First-principles data

- 2H-AuAlO2 [P63/mmc]: mBJ calculated band gap 1.11 eV
- cubic barium metatitanate, biaxial ε_∥ = +1%, (001) plane: HSE03 calculated band gap 2.74 eV [experiment: unstrained BaTiO3 (Pm-3m): band gap 3.41 eV (thermal gap from high-temperature equilibrium conductivity (above 600 C), conductivity minimum vs PO2)]
- ordered GaTe0.25Se0.75 [P3m1, #156], biaxial ε_∥ = +1%, (0001) plane: HSE06@PBE calculated band gap 0.83 eV
- F3Li2Na [I4/mmm, #139], uniaxially strained by +2% along [001]: HSE06@PBE calculated band gap 9.43 eV
- MgZnO2 [C2], +1.5% uniaxial strain along [010]: PBEsol calculated band gap 1.80 eV [experiment: MgZnO2 (alloy, P63mc): band gap 4.5 eV (film)]
- Hf2SnO6 [P-3m1]: HSE03 calculated band gap 3.86 eV
- LiNbO6RbTa [R3, #146], in the unit cell of KLiTaNbO6: HSE06 calculated band gap 4.00 eV
- SrSnO3 [P4/mbm], -0.8% biaxial strain in the (001) plane: PBEsol+D3 calculated band gap 1.28 eV [experiment: unstrained SrSnO3 (Pnma): band gap 4.16 eV]
- Li2NaO2Rb [Pmn2_1, #31], +2.4% [001] uniaxial strain, lateral dimensions fixed: PBE0@PBE calculated band gap 3.77 eV
- IrRu3 [Pmm2, #25]: r2SCAN calculated band gap 0.00 eV
- stishovite (silicon(IV) oxide) [P4_2/mnm, #136], +2.25% shear deformation between [110] and [001]: HSE06@PBE calculated band gap 7.51 eV [experiment: unstrained SiO2 (P42/mnm): optical gap 8.75 eV (single crystal, 290 K, optical absorption threshold)]
- ordered Hf0.5Zr0.5O2 [P-4m2, #115], external pressure of 9 GPa: vdW-DF calculated band gap 4.20 eV
- In2GaAs3 [P3m1]: r2SCAN0 calculated band gap 1.17 eV
- alpha-MnTe [P63/mmc], on the lattice of CrTe: revTPSS calculated band gap 0.00 eV [experiment: unstrained MnTe (hexagonal, P63/mmc): optical gap 1.25 eV (300 K, optical absorption and reflection)]
- ordered Ge1.5Si1.5N4 [R-3m, #166], biaxial ε_∥ = +0.5%, (0001) plane: HSE06@PBE calculated band gap 2.80 eV
- Bi2TiAlO6 [P4/mmm], at 9 GPa: PBE+U calculated band gap 0.00 eV